DFT results

## Ru4Pd4Ni [I4/mmm], +2% uniaxial strain along [001]
GGA-PBEsol results
electronic DOS in a window of about ±0.2 eV centered on the Fermi energy: 1.449 states/eV per atom
ΔE vs. the undeformed cell: 4.353 meV per atom
stress along the uniaxial loading direction (positive for tension): 5.243 GPa

## HfSnMgN [Cmcm]
HISS results
computed bandgap: 0.00 eV

## NbRu₅Ge₄ [P4/mmm]
r²SCAN results
ΔHf: -0.24 eV atom⁻¹

## In₆PAs₅ [R3]
HSE results
computed bandgap: 0.63 eV

## LuNiPd₃In [R3m]
GGA-PBEsol results
volume: 16.3 Å³ per atom

## C4H8N12S6 [P21/c]
PBEsol+D3(BJ) results
remark: doubtful
mh* (harmonic average over directions): 1.705 m_e

## ordered HfZrCSe₀.₅S₀.₅ [P6̄m2], ordered, space group P6̄m2, 32% unlike pairs
r²SCAN results
computed bandgap: 0.00 eV

## BaSrAgSb [F-43m]
PET-MAD-S 1.6 (machine-learned potential) results
G_VRH: 16.79 GPa
E_VRH: 43.01 GPa
stiffness matrix element C11: 66.52 GPa
stiffness matrix element C12: 15.75 GPa
stiffness matrix element C44: 12.66 GPa
Voigt-Reuss-Hill Poisson ratio ν_VRH: 0.281

## NbCoNiAl [F4̄3m], (001) biaxial strain, ε = -1%
SevenNet-l3i5 (machine-learned potential) results
ΔE vs. the undeformed cell: -0.167 meV per atom
mean biaxial stress (tension positive): 0.235 GPa

## LiLa2FeO6 [R-3], +1.5% uniaxial strain along [0001]
LDA+U results
remark: not the ground state; doubtful
mh* (harmonic average over directions): 1.278 m_e

## RhCo₅Ir₃ [Imm2]
EV93 results
net magnetic moment μ: 0.90 μB per atom

## TiPd₃ [Pmmn]
r²SCAN results
power reflection coefficient at 589 nm: 57.38 %
refractive index at 589 nm: 4.384
refractive index at 193 nm: 0.884
k (193 nm): 2.107

## SrAsP₂ [P1̄], using the BaAsP₂ cell parameters
PET-OMAD-S (machine-learned potential) results
compression modulus: 28 GPa

## Co₄Ag [R3̄m]
HSE results
remark: doubtful: it includes the strain energy of another functional's geometry
ΔHf: 0.13 eV atom⁻¹

## Sn₃Mg₂Se₂Te₃ [Immm], +1.5% biaxial strain in (001), no Poisson relaxation
HSE results
mean distance to the closest neighbouring atom: 2.930 Å
shortest Te–X distance (X in the first shell): 3.022 Å
largest Te–ligand distance in the first coordination shell: 3.195 Å

## FeAgO₄ [I4̄], (100) biaxial strain, ε = +0.8%
r²SCAN results
lattice constant c: 4.576 Å
mass density: 4.431 g/cc
mean distance to the closest neighbouring atom: 1.717 Å
shortest Fe–X distance (X in the first shell): 1.640 Å
largest Fe–ligand distance in the first coordination shell: 1.641 Å

## PoCl₂ [Fm3̄m]
r²SCAN results
mass density: 5.356 g/cc
mean distance to the closest neighbouring atom: 3.043 Å
lattice parameter a: 7.028 Å
shortest Po nearest-neighbor distance: 3.043 Å
experiment: PoCl2 (orthorhombic, Pmmm): density 6.5 g/cm³ (calculated from X-ray cell)

## MgV2O4 [Cmcm]
r²SCAN results
remark: not the ground state; doubtful
volume: 9.6 Å³ per atom
experiment: MgV2O4 (Fd-3m): volume 10.66 Å³/atom (diffraction)

## UZn₂Ge₂ [I4/mmm]
LDA results
electronic DOS in a window of about ±0.2 eV centered on the Fermi energy: 1.293 states/eV per atom
spin polarisation of the electronic states near the Fermi level: 68.83 %
largest local magnetic moment (spin contribution): 1.922 μB

## Pb2SnSi3C6 [P1]
PBEsol+D3(BJ) results
remark: doubtful: it includes the strain energy of another functional's geometry
ΔHf: 0.79 eV atom⁻¹

## Cu9InSn2 [P4/mmm]
GGA-PBEsol results
volume: 13.8 Å³ per atom

## Sc₅HfLi₄ [P4/mmm]
HSE results
volume: 21.8 Å³ per atom

## Ba2Ca2Sb2Se [I4/mmm]
LDA results
mh* (harmonic average over directions): 0.388 m_e

## Mn₃CoFe₆Ni₆ [I4mm], -1.5% strain applied along the [001] axis
r²SCAN results
electronic DOS in a window of about ±0.4 eV centered on the Fermi energy: 0.668 states/eV per atom
spin polarisation of the electronic states near the Fermi level: -52.31 %
largest local magnetic moment (spin contribution): 3.607 μB

## BeTl₂GeTe₄ [Fmm2]
vdW-DF2 results
computed bandgap: 0.00 eV

## ErSeI [Pmmn]
MS-B86bl results
remark: not the ground state
electronic DOS in a window of about ±0.2 eV centered on the Fermi energy: 1.123 states/eV per atom
spin polarisation of the electronic states near the Fermi level: -94.98 %
largest local magnetic moment (spin contribution): 2.781 μB

## ordered In₀.₂₅Ga₀.₇₅As₀.₅Sb₀.₅ [Pmm2]
PBE0-1/3 results
computed lowest direct bandgap: 1.268 eV

## ordered MgGeSb₁.₅P₀.₅ [C2]
HSE results
remark: doubtful: it includes the strain energy of another functional's geometry
ΔHf: -0.18 eV atom⁻¹

## AlBiS [Cmc21]
OFR2 results
computed bandgap: 0.00 eV

## V₃B₄ [Immm], shear strain of +4.5% between the [001] and [010] directions
PET-MAD-S 1.6 (machine-learned potential) results
ΔE vs. the undeformed cell: 12.06 meV per atom
shear stress: 10.29 GPa

## RaAgSCl [P4/nmm]
LDA results
mh* (harmonic average over directions): 1.168 m_e

## MoPd3Si5 [P3m1]
AM05 results
remark: doubtful: it includes the strain energy of another functional's geometry
ΔHf: -0.14 eV atom⁻¹